First-principles data

| Formula | Symmetry | Case | Method | Remark | Result | experiment |
|---|---|---|---|---|---|---|
| Ni3RuAl4 | Im-3m | - | r2SCAN | - | electronic density of states near the Fermi level (within about 0.4 eV) 0.426 states/eV per atom; G_VRH 87.02 GPa; Young's modulus (Voigt–Reuss–Hill average) 226.3 GPa; highest zone-center phonon frequency of the computed cell 403.9 cm-1; alloy formation enthalpy from the Pm-3m parent compounds RuAl and NiAl -24.02 meV atom⁻¹; Poisson's ratio (Voigt–Reuss–Hill average) 0.300 | - |
| Al | - | - | PBE | - | electronic density of states near the Fermi level (within about 0.4 eV) 0.423 states/eV per atom; direction-averaged ω_p 12.48 eV; mean ρ_0 × λ over crystal directions 4.999 10⁻¹⁶ Ω m² | plasma energy 14.98 eV, product of resistivity and mean free path 7.6 10⁻¹⁶ Ω m² (single crystal, by Fuchs' model, residual resistivity against thickness) |
| TaW2NbC3 | Cm, no. 8 | - | PBE | - | electronic density of states near the Fermi level (within about 0.4 eV) 0.392 states/eV per atom; alloy formation enthalpy from the R3m parent compounds Ta3NbC3 and W3NbC3 9.968 meV atom⁻¹ | - |
| Na2CdPb | F-43m | neutral Pb-on-Cd antisite, 32-atom cell | r2SCAN | - | electronic density of states near the Fermi level (within about 0.4 eV) 0.199 states/eV per atom | - |
| W2AuAl5 | P4/mmm, no. 123 | - | PBEsol | - | electronic density of states near the Fermi level (within about 0.4 eV) 0.302 states/eV per atom | - |
| NbMo2Al | Ama2, no. 40 | - | r2SCAN | doubtful | electronic density of states near the Fermi level (within about 0.4 eV) 0.590 states/eV per atom | - |
| Ta2WMoP4 | Amm2, no. 38 | As dopant on a P site (next to 1 Mo, 4 Ta and 1 W), 1/12 substitution | PBEsol | - | electronic density of states near the Fermi level (within about 0.4 eV) 0.337 states/eV per atom | - |
| SiSn | R-3m, no. 166 | Sb dopant on a Si site, 1/14 substitution | PBEsol | - | electronic density of states near the Fermi level (within about 0.4 eV) 0.265 states/eV per atom | - |